Calculated properties

corundum-type Mg$_{4}$Ta$_{2}$O$_{9}$
functional: SCAN
cell parameter a: 5.135 angstrom
lattice constant c: 13.973 angstrom
experimental value: a = 5.163, c = 14.035 Å (single crystal, single-crystal X-ray diffraction)

BaFeF$_{4}$ (Cmc2$_{1}$, No. 36)
functional: PBE
cell parameter a: 4.323 angstrom
cell length b: 15.161 angstrom
lattice constant c: 5.793 angstrom
experimental value: a = 4.24, b = 14.873, c = 5.834 Å (diffraction, on the paper's own axes)